Crystal, Space group, System, Theory, Remark, Result, observed
LaRh2InSb, I4mm, -, MACE-MPA-0 (machine-learned potential), -, lowest optical phonon frequency at Γ (imaginary shown as negative) 69.52 1/cm, -
Ti3Si3N8, No. 174, -, PET-OMAD-S+D3(BJ) (machine-learned potential), without LO-TO splitting, maximum zone-center phonon frequency (no LO-TO splitting) 966 1/cm, -
full-Heusler NbFe2Al, Fm-3m, -, r²SCAN, -, "calculated direct gap E_g,dir 0.607 eV", -
EuMn6Fe6B6, R-3m, -, PBE+U, -, largest single-site spin moment (m_max) 6.660 μB, -
Rb2GeSe3, No. 12, +3% biaxial strain in the (001) plane, PET-OMat-S (machine-learned potential), -, energy relative to the unstrained structure 4.328 meV atom⁻¹; mean in-plane normal stress in the tension-positive convention 0.583 GPa, -
RhPt, No. 166, "+1.6% biaxial strain in the (0001) plane, other dimensions held", PET-MAD-S 1.6 (machine-learned potential), -, lowest optical phonon frequency at Γ (imaginary shown as negative) 126.1 1/cm, -
VWO5, No. 38, -, DFT-LDA, -, density of electronic states g(E) within roughly 0.2 eV on either side of the Fermi level 0.430 states/eV per atom; DOS spin polarization near E_F 57.97 %; largest single-site spin moment (m_max) 0.499 μB, -
ThNiPb, No. 189, -, PET-OMat-S (machine-learned potential), without LO-TO splitting, maximum zone-center phonon frequency (no LO-TO splitting) 155 1/cm, -
gold, -, -, PET-OMat-S (machine-learned potential), -, longitudinal wave velocity of the polycrystalline aggregate 2.723 km s⁻¹; shear sound speed (polycrystalline) 0.389 km s⁻¹; elastic-constant Debye temperature T_D 50.66 K, "longitudinal speed of sound = 3240 m/s, or 3.24 km/s (293 K, hard drawn), transverse speed of sound = 1200 m/s (293 K, hard-drawn), Debye temperature = 170 K (3-layer polytype, calorimetric, Debye curve fitted where Cm = half of 3R)"
hexagonal diamond silicon, -, -, GGA-PBE, -, volume per atom 20.4 Å³ per atom, "Si (Fd-3m): volume = 20.02 Å³/atom (300 K, diffraction)"
Ca2AlTaO6, No. 123, -, MACE-MPA-0 (machine-learned potential), -, C44 78.63 GPa; Poisson's ratio (Voigt–Reuss–Hill average) 0.272; longitudinal wave velocity of the polycrystalline aggregate 7.606 km s⁻¹; shear sound speed (polycrystalline) 4.258 km s⁻¹; elastic-constant Debye temperature T_D 617.9 K, -
Cd2SeTe, No. 156, "-1.5% biaxial strain in the (11-20) plane, other dimensions held", GGA-PBE, -, "calculated direct gap E_g,dir 0.372 eV", -
Sc3InN4, No. 12, -, DFT-LDA, -, effective mass of electrons 0.48 m_e, -
Hf2Ti5N7, C2/m, C2/m order with 48% unlike pairs, GFN1-xTB (tight binding), -, energy relative to the C2/m ordering with 52% unlike pairs 21.88 meV atom⁻¹, -
Hf3Zr3AlGe, R-3, -, SevenNet-l3i5 (machine-learned potential), -, enthalpy of formation -0.33 eV atom⁻¹, -
Al5P2As3, No. 119, -, r²SCAN, -, "calculated direct gap E_g,dir 1.936 eV", -
GaTe, -, "sheet, -2% biaxial strain in its plane", r²SCAN, -, "calculated direct gap E_g,dir 2.624 eV", -
TbCuIn, P-62m, -1.5% biaxial strain in the (0001) plane, PET-OMat-S (machine-learned potential), -, energy relative to the unstrained structure 3.185 meV atom⁻¹; mean in-plane normal stress in the tension-positive convention -1.533 GPa, -
Ga2AlP3, No. 36, -, GGA-PBEsol, -, volume per atom 20.2 Å³ per atom, -
InCuO, Cmme, -, GGA-PBE, doubtful: it relaxed to a cell whose proportions differ from the given one's by over 8%, volume per atom 18.6 Å³ per atom, -
WNbCN, No. 187, -, GGA-PBEsol, -, density of electronic states g(E) within roughly 0.2 eV on either side of the Fermi level 0.453 states/eV per atom; ⟨v_F⟩ 5.084 10⁵ m/s, -
Bi2Te2Se, -, ultrathin sheet, PBE0@PBE, -, ionisation energy 5.98 eV, -
Zr2As3PS12, No. 6, -, GGA-PBE, -, volume per atom 28.1 Å³ per atom, -
TbCrSi3, No. 65, -, GGA-PBE, -, volume per atom 17.4 Å³ per atom, -